First-principles data

Within HSE06, a (110)-oriented surface of potassium hexabromoosmate (K2OsBr6) [No. 12] (17.6 Å thick film) is found to have a largest atomic spin magnetic moment of 1.484 μB.

Within HSE12, a gold atom occupying a platinum lattice site in PtSrBa [No. 216] (1 of 8 replaced) is found to have a largest atomic spin magnetic moment of 0.043 μB.

Si20C19Br [P3m1] was studied in HSE06 (remark: doubtful), where its largest atomic spin magnetic moment equals 0.094 μB.

Within PBEsol, a neutral Y-on-Ru antisite in KYRuH6 [F-43m] (72-atom cell) (remark: doubtful: two programs disagree under PBEsol) is found to have a largest atomic spin magnetic moment of 0.148 μB.

Within PBEsol, a film, in (110) orientation, of Co2Fe3Mn2 (about 11 Å thick, orientation given in the ordered crystal's axes, with platinum in place of the outermost cobalt) (remark: doubtful) is found to have a largest atomic spin magnetic moment of 2.619 μB.

Within PBEsol, an ultrathin sheet of NiMn2O8 is found to have a largest atomic spin magnetic moment of 1.233 μB.

Within r2SCAN+rVV10, CoLi35O36 [No. 166] is found to have a largest atomic spin magnetic moment of 1.914 μB.

Within PBEsol+SOC, the (100) surface of ScCoH3 [Cmcm] (3.4 Å film) is found to have a largest atomic spin magnetic moment of 0.868 μB and a maximum absolute m_orb over all atomic sites of 0.038 μB.

A neutral thallium monovacancy in TlNaFr2F6 [No. 225] (40-site supercell) was studied in PBEsol (remark: doubtful: the cell's symmetry or starting geometry may have kept it from a lower structure), where its largest atomic spin magnetic moment equals 0.323 μB.

Gd6MoO12 [R-3] was studied in MVS, where its largest atomic spin magnetic moment equals 6.745 μB.

A neutral strontium monovacancy (9-fold site) in MnCoLaSr2O7 [No. 107] (48-site supercell) was studied in HSEsol, where its largest atomic spin magnetic moment equals 2.702 μB.

Neutral chlorine on the copper site in bandylite (H4CuBO4Cl) (44-site supercell) was studied in PBEsol, where its largest atomic spin magnetic moment equals 0.688 μB.

Within N12, orthorhombic copper germanate (remark: not the ground state; doubtful) is found to have a largest atomic spin magnetic moment of 0.035 μB.

Within r2SCAN+rVV10, a NiSn2F6(10-10) slab [No. 147] (20.3 Å thick film) is found to have a largest atomic spin magnetic moment of 1.757 μB.

Within optB88-vdW, CrI3 [P-31m] is found to have a largest atomic spin magnetic moment of 3.001 μB. Experiment gives CrI3 (R-3) an ordered moment of 3 μB (for Cr, 4 K, neutron powder diffraction).

Within optPBE-vdW, Eu2H3Cl [No. 164] is found to have a largest atomic spin magnetic moment of 6.628 μB.

Within optB88-vdW, cubic GaMo4S8 (remark: doubtful: the smearing may have much effect on the result) is found to have a largest atomic spin magnetic moment of 0.002 μB.

Within PBEsol+SOC, CuF3 [C2/m] is found to have a largest atomic spin magnetic moment of 1.045 μB and a maximum absolute m_orb over all atomic sites of 0.088 μB.

Within r2SCAN, a selenium atom occupying an indium lattice site in wolframite-type indium niobate (1 of 4 replaced) (remark: doubtful: the result may have an error that comes from the set-up or the analysis) is found to have a largest atomic spin magnetic moment of 0.246 μB.

Mn3WO6 [R-3] was studied in TASK (remark: not the ground state), where its largest atomic spin magnetic moment equals 4.592 μB. As measured, Mn3WO6 (Ni3TeO6-type, R3) has an ordered moment of 4.2 μB (for Mn, 5 K, neutron powder diffraction).

Within PBEsol, a (010)-oriented surface of strontium iron niobate (Sr2FeNbO6) [No. 14] (11.1 Å thick film) (remark: not the ground state) is found to have a largest atomic spin magnetic moment of 3.772 μB.

Ni2Mo3O8 [P63mc] was studied in r2SCAN, where its largest atomic spin magnetic moment equals 1.666 μB. Experiment gives it an ordered moment of 1.1 μB (hexagonal, polar honeycomb M2Mo3O8 type, single crystal, for Ni, 2 K, single-crystal neutron diffraction).

Within EV93, CrK3H6 [No. 225] is found to have a largest atomic spin magnetic moment of 2.890 μB.

Within HSE06, a film, in (100) orientation, of lanthanum vanadite (LaVO3) (approximately 8 Å thick, with Se on the outermost O sites) is found to have a largest atomic spin magnetic moment of 1.605 μB.